HSE06 with spin-orbit coupling where it matters, at 300 K predicts that Pr2TeO6 (P212121) (remark: without spin-orbit coupling) has a conduction-band DOS effective mass from HSE06 of 0.56 m_0.
r2SCAN predicts that the (100) facet of strontium palladium hafnium oxide (Sr8Pd23HfO32) (I-4m2) has an E_vac − EF of 3.51 eV.
r2SCAN gives TiO (Fm-3m) a theoretical band gap Eg of 0.00 eV.
r2SCAN predicts that the (331) facet of ZrVTc2 intermetallic (Fm-3m) has an E_vac − EF of 3.91 eV.
r2SCAN gives iron gallium boride (Fe6Ga2B) (Fm-3m) a volumetric mass density of 7.62 g cm⁻³, an energy above the convex hull of competing phases of 145 meV/atom, a cohesion energy of 4.45 eV atom⁻¹ and a N(EF) of 0.81 per eV per atom.
r2SCAN gives the (10-10) facet of nickel gallium germanide (Ni2Ga2Ge) (P-3m1) (nonmagnetic calculation) an E_surf of 1.04 J m⁻².
r²SCAN, from the Fermi surface predicts that Ni13Zn3 intermetallic (I4/mmm) has a ⟨ωp⟩ of 5.03 eV.
HSE06, as a correction to r²SCAN predicts that the (11-20) facet of magnesium metastannate (MgSnO3) (R3c) (against: InP) has an ionisation potential at the HSE06 level of 9.04 eV and an E_vac − EC (HSE06) of 4.89 eV.
In the lab, Sb2Se2S (alloy, Pnma) shows a band gap of 1.25 eV (nanostructure, optical absorption). HSE06 gives Sb2Se2S (R-3m) a theoretical minimum direct band gap of 0.36 eV.
HSE06 predicts that dicalcium germanide (Ca2Ge) (Pnma) has a theoretical band gap Eg of 0.74 eV.
r²SCAN+rVV10 gives cesium magnesium tin phosphide (Cs2Mg3SnP4) (Cm) a volumetric mass density of 3.50 g cm⁻³, an energy above the convex hull of competing phases of 15 meV/atom and a cohesion energy of 3.13 eV atom⁻¹.
r2SCAN gives interstitial O in α-Sr2V2O7 (P-1) an interstitial oxygen binding energy of -0.72 eV, a V(host + one O atom) − V(host) of 6.2 Å^3 and a change in total magnetization of the cell upon insertion of one O atom of 0.00 Bohr magnetons.
r²SCAN+rVV10 predicts that RbNaHg4 intermetallic (P6/mmm) has a compression modulus of 21 GPa.
the study of doping limits (r²SCAN, against HSE06's band edges) gives samarium copper oxide (SmCuO2) (R-3m) a p-type Fermi-level pinning energy above the valence-band maximum of 0.24 eV.
r²SCAN+rVV10 predicts that Zn2SiSe4 (I-42m) has a formation energy per atom of -0.68 eV atom⁻¹.
r2SCAN predicts that ZrNbW (Imma) has a compression modulus of 181 GPa.
r²SCAN+rVV10 gives the (10-17) facet of Bi4Te3S3 (R3m) an E_surf of 0.50 J m⁻².
r2SCAN gives the (114) facet of calcium palladium arsenide (Ca3Pd4As4) (Immm) an E_vac − EF of 4.04 eV.
r2SCAN predicts that the (321) facet of Ta3W13 intermetallic (Pm-3m) has an E_surf of 3.78 J m⁻².
the study of a defect in HSE06 (with r²SCAN's lattice and size correction) predicts that the La(Ce) defect in cubic ceric oxide has a HSE06 donor ionization energy of 2.56 eV, a defect acceptor ionization energy EA − EV calculated with HSE06 of 0.95 eV and a deepest defect energy level above the VBM or below the CBM, whichever is closer (DFT-HSE06) of 0.95 eV.
r2SCAN gives interstitial Li in NiPt3Si4 (P21/m) (remark: with one Ni atom pushed out of its site) a voltage for inserting one lithium atom of -0.69 V and a V(host + one Li atom) − V(host) of 14.4 Å^3.
r2SCAN gives gold thorium nitride (AuThN) (P4/nmm) a volumetric mass density of 12.07 g cm⁻³, an energy above the convex hull of competing phases of -13 meV/atom, a cohesion energy of 6.14 eV atom⁻¹ and a N(EF) of 0.03 per eV per atom.
an estimate of Ce³⁺'s light (PBEsol ΔSCF and a learned potential's force constants) gives Na2BaSi2O6 (P21) a Ce(III) luminescence Stokes shift (est.) of 0.20 eV and an estimated bandwidth of each component of the Ce³⁺ emission doublet at room temperature of 183 meV.
r2SCAN predicts that Tm5Ni2Bi intermetallic (I4/mcm) has a formation energy per atom of -0.52 eV atom⁻¹.
HSE06 predicts that Mg5SeS4 (I4/mmm) has a net magnetic moment μ of 0.00 μ_B/atom.
r2SCAN predicts that the (20-1) surface of La6CoIn2 (C2/m) (remark: on (20−1), with the saddle 0.17 eV below the gas) has a dissociative adsorption barrier of gas-phase H2 (r2SCAN) of 0 eV.
r2SCAN predicts that Fe3Rh intermetallic (Fm-3m) has a formation energy per atom of -0.14 eV atom⁻¹.
learned potential, on a structure that it relaxed and DFT didn't gives the (105) facet of Mn2Pd3 intermetallic (I4/mmm) (slab: large) an adsorption energy of CO predicted by a machine-learned interatomic potential on its own optimized structure, with no DFT optimization of -1.23 eV.
r2SCAN predicts that the (001) facet of trititanium pentaoxide (Ti3O5) (C2/m) has a DFT-r2SCAN CO adsorption energy of -0.741 eV.
r2SCAN gives the (11-1) surface of BaW2O6 (C2/m) an E_surf of 0.50 J m⁻².
r2SCAN predicts that the (112) surface of LaZn3Si (I4mm) has a r2SCAN-calculated energy of nondissociative adsorption of CH4 of -0.22 eV.
r2SCAN gives Sc4FeGa12 intermetallic (Im-3m) a V/N of 16.7 A^3/atom.